Crystal, Symmetry, Case, Method, Remark, Result, measured
Mg6Te5Se, "C2/m, #12", -, DFT-HSE06, -, cell volume per atom 25 Å^3/atom, -
Cd2GePbP4, "I-4, #82", -, DFT-HSE06, -, calculated lowest direct bandgap 0.849 eV, -
C5H10F6N2O4Se2, "P21/c, #14", -, vdW-DF-cx, doubtful: it includes the strain energy of another functional's geometry, E_form -0.6 eV/atom, -
TlSbF6, "R-3m, #166", started as R-3m, DFT (LDA), -, cell volume per atom 15 Å^3/atom, -
ZrNb2WSe8, "Pmm2, #25", -, rVV10, -, cell volume per atom 23 Å^3/atom, -
C2H6Zn, P21/c, at 4 GPa, HSE06+D3, without LO-TO splitting, highest Γ-point phonon frequency 3168 cm-1, -
MnCoPd2Ni8, "P-1, #2", +1.6% biaxial strain in the (001) plane, DFT-r2SCAN, "doubtful: the run may have ended in a false, metastable or unconverged electronic or spin state", magnetic moment 1.0 μB/atom, -
In3GaTeSe3, "Pm, #6", Pm order with 33% unlike pairs, r2SCANh, doubtful: it includes the strain energy of another functional's geometry, total energy minus that of the Pm configuration in which 39% of pairs are unlike -0.986 meV/atom, -
CsRbIrCl4Br2, "I-4m2, #119", -, AM05, "doubtful: the average over energy may be far from the value at the Fermi level itself, and can even change the other way", electronic DOS in a window of about ±0.2 eV centered on the Fermi energy 0.834 states/eV per atom, -
Li2NbVTe4, P-6m2, -, DFT-PBEsol, without LO-TO splitting, highest Γ-point phonon frequency 337 cm-1, -
Sc2O, "P63mc, #186", -, MS-B86bl, -, cell volume per atom 16 Å^3/atom, -
La7YO12, Pm, +1.6% biaxial strain in the (001) plane, DFT-HSE06, -, lattice parameter a 6.348 Å; length of lattice vector b 3.612 Å; cell length c 13.74 Å; volumetric mass density 6.606 g/cm³; mean NN distance 2.388 Å; minimum first-shell distance around La 2.335 Å, -
CuCPS, "R3m, #160", -, DFT-PBEsol, -, "relative permittivity ε_r (electronic contribution, averaged over directions) 7.675; directionally averaged long-wavelength refractive index 2.770", -
Hf3ZrS2Se6, "P3m1, #156", -, HSE06+D3(BJ), doubtful: it includes the strain energy of another functional's geometry, E_form -1.6 eV/atom, -
GeSi3C3Sn, "P3m1, #156", -3% uniaxial strain along [0001], DFT-PBEsol, doubtful, elastic strain energy 9.851 meV/atom, -
LiZrRhGe, F-43m, -, TASK, doubtful, m_e* 4.01 m_0, -
CoAg, "P21/m, #11", -, optB88-vdW, -, magnetic moment 0.8 μB/atom, -
Mg2Si, "Pnma, #62", +0.8% uniaxial strain along [001], vdW-DF-C09, -, calculated electronic band gap 0.0 eV, unstrained Mg2Si (Fm-3m): band gap 0.77 eV (extrapolated to 0 K)
TaNb2N3, "R32, #155", -, PET-MAD-S 1.6 (machine-learned potential), -, cell volume per atom 11 Å^3/atom, -
Fe3Pt2PdNi6, "Pmm2, #25", -, SevenNet-0 (machine-learned potential), without LO-TO splitting, highest Γ-point phonon frequency 225 cm-1, -
MnCo2Zn3, "Cmmm, #65", +0.5% biaxial strain in the (001) plane, DFT-PBEsol, -, magnetic moment 0.9 μB/atom, -
Ti3NbRu2, "P4/mmm, #123", -, DFT-PBEsol, -, electronic DOS in a window of about ±0.2 eV centered on the Fermi energy 0.638 states/eV per atom; VRH shear modulus G 85.88 GPa; Young's modulus (Voigt–Reuss–Hill average) 224.6 GPa; elastic stiffness constant C11 358.4 GPa; elastic stiffness constant C12 131.7 GPa; elastic stiffness constant C13 126.5 GPa, -
Ni2AuZn, I4/mmm, -1.5% biaxial strain in the (001) plane, PET-OMat-S (machine-learned potential), -, cell volume per atom 13 Å^3/atom, -
HfSn2O6, "P-31m, #162", -, MACE-MPA-0 (machine-learned potential), -, VRH shear modulus G 96.05 GPa; Young's modulus (Voigt–Reuss–Hill average) 245.1 GPa; elastic stiffness constant C11 310.5 GPa; elastic stiffness constant C12 129.9 GPa; elastic stiffness constant C13 136.0 GPa; elastic stiffness constant C33 231.9 GPa, -
WC-type MoC, -, -2% uniaxial strain along [1-100], MACE-MPA-0 (machine-learned potential), -, elastic strain energy 5.490 meV/atom; σ_uniaxial (tensile > 0) -8.673 GPa, -
La2NiCuSi4, "Amm2, #38", +2.4% biaxial strain in the (001) plane, MACE-MPA-0 (machine-learned potential), -, cell volume per atom 19 Å^3/atom, -
MgMnSe2, "P-4m2, #115", at 1.5 GPa, QSGW, -, calculated electronic band gap 3.6 eV, -
Co5Ru2, "C2/m, #12", -, DFT-r2SCAN, -, electronic DOS in a window of about ±0.2 eV centered on the Fermi energy 0.983 states/eV per atom; degree of spin polarisation around E_F -18.41 %; maximum spin magnetic moment on a single atom 1.832 Bohr magnetons, -
C8H8N2O2, "C2/c, #15", -, evGW0@PBEsol, -, calculated electronic band gap 4.7 eV, -
Cr2NiAu, "P4/mmm, #123", +2.4% uniaxial strain along [110], MN15-L, -, electronic DOS in a window of about ±0.4 eV centered on the Fermi energy 1.031 states/eV per atom; maximum spin magnetic moment on a single atom 3.664 Bohr magnetons, -
VPd6In, "P4/mmm, #123", at 5 GPa, DFT-r2SCAN, -, lattice parameter a 3.892 Å; cell length c 7.826 Å; volumetric mass density 11.26 g/cm³; mean NN distance 2.711 Å; minimum first-shell distance around In 2.752 Å; largest In–ligand distance in the first coordination shell 2.824 Å, -
In2MnZnF6, "Fm-3m, #225", -1% uniaxial strain along [110], DFT-PBEsol, -, maximum spin magnetic moment on a single atom 4.523 Bohr magnetons; spin-orbit-induced magnetic anisotropy energy (positive for an easy axis) 0.000 meV/atom; E_MCA/V (easy axis positive) -0.001 MJ/m³; M_orb for the most magnetic atomic species 0.000 Bohr magnetons; elastic strain energy 0.401 meV/atom; σ_uniaxial (tensile > 0) -0.634 GPa, -